First-principles data

double perovskite Ba₂NiOsO₆; LDA; net magnetic moment: 0.3 μB per atom [experimental value: Ba2NiOsO6 (P-3m1): saturation moment per atom = 0.071 μB (powder, 5 K, SQUID isothermal magnetization)]
Ag₂TcFCl₅ in #107; SevenNet-0 (machine-learned potential) (remark: doubtful: it relaxed to a cell whose proportions differ from the given one's by over 8%); volume: 27 Å³ per atom
zinc-blende SiGe in F-43m, -2.4% uniaxial strain along [001]; PBEsol0; calculated smallest direct gap: 3.297 eV
ZnMoSe4 in P2/c; TASK; density of states within about 0.4 eV of the Fermi level: 0.369 states/eV per atom
Ag₈Ni in #139; LDA; volume: 15 Å³ per atom
SnSi₈C in #160, at 9 GPa; r²SCAN; density of states within about 0.2 eV of the Fermi level: 0.143 states/eV per atom
SrAg₂Si₂ in #139, +2% biaxial strain in the (001) plane, other dimensions held; PBEsol; density of states within about 0.2 eV of the Fermi level: 0.315 states/eV per atom; energy relative to the unstrained cell: 7.944 meV/atom; mean in-plane stress, positive in tension: 3.171 GPa
W₃RuS₄ in #2; MACE-MPA-0 (machine-learned potential); shear modulus (Hill average): 48.98 GPa; Young's modulus (Hill average): 131.9 GPa; Poisson's ratio (Hill average): 0.347; longitudinal speed of sound in a polycrystal: 4.546 km/s; transverse speed of sound in a polycrystal: 2.203 km/s; elastic Debye temperature: 292.1 K